DFT results

Crystal; Space group; Case; Method; Calculated band-gap energy [eV]; measured
CrCl3; P3_212, #153; -; PBE0; 4.67; CrCl3 (phase not stated): band gap = 3.0 eV (bulk)
BiAlO3; R3m; at 2.5 GPa; HSE06@PBE; 3.95; -
MgZnO2; R3m, #160; under 8 GPa pressure; HSE06@PBE; 3.65; MgZnO2 (alloy, P63mc): band gap = 4.5 eV (film)
TaNbO5; Pm, #6; (001)-plane biaxial strain: +3%; PBE; 1.48; -
VMnAs; P4/nmm, #129; (100)-plane biaxial strain: +1.5%; PBEsol; 0.00; -
SnSiC2; P-4m2; -1.6% uniaxial strain along [100]; HSE06; 1.82; -
SnSeTe; P3m1, #156; -2.25% [1-100] uniaxial strain; PBE+D3(BJ); 0.00; -
SnO2; C2, #5; (001)-plane biaxial strain: -2%; PBEsol; 2.31; unstrained SnO2 (tetragonal, P42/mnm): band gap = 3.6 eV